Simulation summary

| Formula | Symmetry | Case | Theory | Volume per atom [Å^3/atom] | measured |
|---|---|---|---|---|---|
| As4S3O | P1 | - | rVV10 | 22.7 | - |
| NiIrZrMg | F-43m | - | HISS | 15.6 | - |
| SrMgAl2 | R3m | - | r2SCAN meta-GGA | 27.4 | - |
| RhNaS2 | P-3m1 | - | r2SCAN+D3(BJ)-ATM | 17.5 | - |
| Al4N3As | P3m1 | at 3 GPa | DFT (PBEsol) | 12.8 | - |
| Sn2Si5C | Cmm2 | - | PET-MAD-S 1.6 (machine-learned potential) | 20.3 | - |
| B20 MnSi | P213 | +0.75% biaxial strain in the (001) plane | PET-OMat-S (machine-learned potential) | 11.7 | unstrained MnSi (P213): volume 11.82 Å³/atom (diffraction) |
| ZnCdMg2Te4 | P-4m2 | - | SevenNet-0 (machine-learned potential) | 33.6 | - |
| HfTi2N2 | Immm | - | vdW-DF3-opt2 | 12.2 | - |
| CuFeB2 | Imm2 | - | r2SCAN meta-GGA | 9.0 | - |
| ZrLa3O | Pm-3m | - | DFT (PBEsol) | 25.0 | - |
| Ru2YP2 | I4/mmm | - | r2SCAN meta-GGA | 15.6 | - |